Simulation summary

NiO6Sr2Te (#71), FM configuration
functional: BEEF-vdW
atomic volume: 13.0 Å^3/atom
experiment: NiO6Sr2Te (C2/m): volume = 12.34 Å³/atom (diffraction)

CuS2Y (#115)
functional: r2SCAN
atomic volume: 23.2 Å^3/atom
experiment: CuS2Y (Pnma): volume = 21.06 Å³/atom (diffraction)